First-principles data

compound & symmetry & case & experimental value & theory & remark & result \\
\hline
B2 PdAl & No. 221 & biaxially strained by +2.4% in the (001) plane, cell otherwise fixed & - & r2SCAN meta-GGA & - & average nearest-neighbour interatomic distance 2.685 Å; smallest first-neighbour distance of palladium 2.685 Å; maximum first-shell bond length around palladium 2.685 Å \\
Nb5Ni & No. 123 & - & - & r2SCAN meta-GGA & - & lowest Γ-point phonon frequency excluding acoustic modes (imaginary reported as negative) 61.49 1/cm \\
Cu3Sn & No. 194 & under biaxial strain of -1.5% in the (11-20) plane & - & HSE06 hybrid DFT & - & DOS within ~0.2 eV of EF 0.205 states/eV per atom; avg. in-plane stress (+ = tension) -1.864 GPa \\
Ti4Mo3Ir & No. 47 & - & - & MACE-MPA-0 (machine-learned potential) & - & B0 161 GPa \\
RbKSb2S4 & No. 5 & under biaxial strain of +0.8% in the (001) plane & - & HSE06 hybrid DFT & - & cell parameter a 9.051 Å; length of lattice vector b 9.823 Å; unit cell dimension c 6.898 Å; ρ 3.152 g/cm³; average nearest-neighbour interatomic distance 2.647 Å; smallest first-neighbour distance of rubidium 3.333 Å \\
Sc2TiAlN & No. 123 & - & - & r2SCAN meta-GGA & - & ρ × λ parallel to the c axis 12.82 10⁻¹⁶ Ω m² \\
Cu3AgCl4 & No. 121 & biaxially strained by +1.6% in the (001) plane, cell otherwise fixed & - & GW (G0W0 from HSE06) & - & calculated Eg 2.5 eV \\
ScCo3B2 & No. 191 & +3% axial strain in the [11-20] direction & unstrained ScCo3B2 (P6/mmm): volume 10.23 Å³/atom (diffraction) & DFT (PBEsol) & - & average volume per atom 10 Å^3/atom \\
Sr3N2 & No. 12 & - & Sr3N2 (phase not stated): formation enthalpy -97.4 kcal/mol (298 K) & DFT-LDA & doubtful: it includes the strain energy of another functional's geometry & E_form -0.8 eV atom⁻¹ \\
Cd4BeTe5 & R3m & -1% uniaxial strain along [0001] & - & HISS+SOC & - & calculated direct gap Eg,dir 1.804 eV \\
Sc2InAl2N5 & No. 107 & - & - & HSEsol & - & average volume per atom 10 Å^3/atom \\
Mg2HgZn2Se5 & I-4m2 & at 0.5 GPa & - & DFT (PBEsol) & doubtful & total (electronic + ionic) dielectric constant 11 \\
Zr3Ga & No. 59 & - & - & DFT (PBEsol) & - & average volume per atom 20 Å^3/atom \\
ZrSnNi4 & No. 216 & at 2.5 GPa & - & HSE12s & - & lowest Γ-point phonon frequency excluding acoustic modes (imaginary reported as negative) -85.30 1/cm \\
MnC2N2S2 & No. 2 & - & - & r2SCAN+rVV10 & - & E_form -0.1 eV atom⁻¹ \\
Al7P2As3Sb2 & No. 160 & - & - & HSE06 hybrid DFT & - & E_form -0.5 eV atom⁻¹ \\
Mg2Y & No. 227 & - & Mg2Y (P63/mmc): volume 25.47 Å³/atom (diffraction) & HSE12s & - & average volume per atom 26 Å^3/atom \\
Sr2Zn3Al5 & No. 115 & - & - & PET-MAD-S 1.6 (machine-learned potential) & - & average volume per atom 21 Å^3/atom \\
In2Ga2SbAs3 & No. 5 & - & - & DFT (PBEsol) & - & longitudinal acoustic velocity (polycrystalline average) 4.203 km/s; polycrystalline shear wave velocity 2.349 km/s; θD from elastic constants 260.4 K \\
Hg5SSe2Te2 & R3m & - & - & r2SCAN meta-GGA & without LO-TO splitting & highest Γ-point phonon frequency 243 1/cm \\
Ga3AlN2As2 & No. 156 & - & - & HSE06 hybrid DFT & - & DOS within ~0.2 eV of EF 0.087 states/eV per atom \\
La3Te2S & No. 164 & - & - & DFT (PBEsol) & - & stiffness matrix element C33 87.56 GPa; stiffness matrix element C44 57.10 GPa; VRH Poisson's ratio 0.312; longitudinal acoustic velocity (polycrystalline average) 4.064 km/s; polycrystalline shear wave velocity 2.125 km/s; θD from elastic constants 228.5 K \\
K2SnTeO6 & No. 146 & - & - & r2SCAN meta-GGA & - & calculated direct gap Eg,dir 3.454 eV \\
Ta2NbV3C3 & No. 156 & - & - & r2SCAN+D3(BJ)-ATM & doubtful: the average over energy may be far from the value at the Fermi level itself, and can even change the other way & DOS within ~0.2 eV of EF 0.342 states/eV per atom \\